First-principles data

Be3Al2C3 (P3m1) | r2SCAN | computed E_gap: 1.17 eV
MgAlBO4 (Pnma) | r2SCAN | computed E_gap: 7.20 eV
AgAlO2 (I-42d) | HSE06 | computed E_gap: 2.32 eV; vs lab value: AgAlO2 (Pna21): band gap 2.8 eV (powder)
Ba6F24HIn4NO (P1), start: r²SCAN | GW (G₀W₀@r²SCAN) | computed E_gap: 5.40 eV